First-principles data

When CrFeCsF6 [#74] is calculated with r²SCAN+U, the volume is 15.8 Å³/atom.
When FeS [P321] is calculated with r²SCAN, the volume is 15.0 Å³/atom. Experimentally, FeS (P-62c) has a volume of 15.11 Å³/atom (diffraction).
We ran r²SCAN+rVV10 on VTi2AgSe6 [#162] and found that its volume is 21.6 Å³/atom.
When AuAgTi6 [#200] is calculated with r²SCAN, the volume is 16.6 Å³/atom.
We ran r²SCAN on V4SiB4 [#71] and found that its volume is 9.3 Å³/atom.
We ran r²SCAN on TiBeAs [P4/nmm] and found that its volume is 13.6 Å³/atom.
When WB3P5 [#156] is calculated with r²SCAN, the volume is 13.2 Å³/atom.
We ran r²SCAN+rVV10 on CoAgCs2Cl6 [#225] and found that its volume is 24.7 Å³/atom.
When Sn3La6I2Cl4 [#164] is calculated with r²SCAN+rVV10, the volume is 33.8 Å³/atom.
When NbVO2 [R-3m] (no spin) is calculated with r²SCAN, the volume is 11.2 Å³/atom.
We ran r²SCAN on Cs2Be2S3O12 [#8] and found that its volume is 16.4 Å³/atom.
We ran r²SCAN on PdBaF4 [#36] and found that its volume is 16.3 Å³/atom.
We ran r²SCAN+rVV10 on PbSnS2 [P21/m] and found that its volume is 25.3 Å³/atom.
We ran GGA-PBE on GdScGe [I4/mmm] and found that its volume is 23.8 Å³/atom.
When Na3KTeO5 [#12] is calculated with r²SCAN+rVV10, the volume is 14.7 Å³/atom.
We ran HSE06+D3 on BeCN2 [#119] and found that its volume is 9.3 Å³/atom.
When BiMgLi2 [#216] is calculated with r²SCAN, the volume is 22.3 Å³/atom.
When FeCa4O5 [#166] is calculated with r²SCAN+U, the volume is 12.9 Å³/atom.
When NiGdAs [#194] is calculated with GGA-PBE, the volume is 18.8 Å³/atom.
When BiAgOCl2 [#11] is calculated with r²SCAN+rVV10, the volume is 19.4 Å³/atom.
When WNbKO6 [#9] is calculated with r²SCAN+rVV10, the volume is 15.6 Å³/atom.
We ran r²SCAN on Nb5Ni2Os11 [Cmmm] and found that its volume is 14.6 Å³/atom.
We ran r²SCAN+U on Fe9Li7O16 [#2] and found that its volume is 9.3 Å³/atom.
We ran r²SCAN+rVV10 on Cu3KTe3 [#63] and found that its volume is 26.8 Å³/atom.